First-principles data

Within GGA-PBEsol, chalcostibite CuSbS$_2$ (at 3 GPa) is found to have a cell volume per atom of 19.2 Å3/atom. In experiments on CuSbS2 (Pnma) at ambient pressure, the volume is 20.70 Å³/atom (diffraction). Ne (Im-3m) (+2% biaxial strain in the (001) plane) was studied in rVV10 (remark: doubtful: two programs disagree under rVV10), where its cell volume per atom equals 16.9 Å3/atom. Within SevenNet-0 (machine-learned potential), Y2TaCo2 (Immm) is found to have a cell volume per atom of 19.2 Å3/atom. Pt$_5$Cr$_3$ (P4/mmm) was studied in r2SCAN+rVV10, where its cell volume per atom equals 14.6 Å3/atom. Within PET-OMat-S (machine-learned potential), PtCu (C2/m) is found to have a cell volume per atom of 13.9 Å3/atom. Within MACE-MPA-0+D3(BJ) (machine-learned potential), AlGaS$_3$ (Cmc2$_1$) is found to have a cell volume per atom of 19.4 Å3/atom. Cu$_2$FeSc$_8$ (C2/m) was studied in GGA-PBEsol, where its cell volume per atom equals 19.2 Å3/atom. Cd$_3$GeS$_3$Te (Amm2) (-1.5% biaxial strain parallel to (001)) was studied in PET-OMAD-S (machine-learned potential), where its cell volume per atom equals 25.1 Å3/atom. Within r²SCAN, Ga$_3$InN$_4$ (R3m) is found to have a cell volume per atom of 12.4 Å3/atom. Within rVV10, C$_{22}$H$_{24}$S$_2$ (P$\bar{1}$) (at 2 GPa) is found to have a cell volume per atom of 8.1 Å3/atom. In the lab, C22H24S2 (P-1) at ambient pressure shows a volume of 9.79 Å³/atom (300 K, diffraction). MoWSi$_4$C$_6$ (P3m1) was studied in SevenNet-0 (machine-learned potential), where its cell volume per atom equals 11.2 Å3/atom. Within r2SCAN+rVV10, SnSb$_4$Te$_7$ (P$\bar{3}$m1) is found to have a cell volume per atom of 32.8 Å3/atom.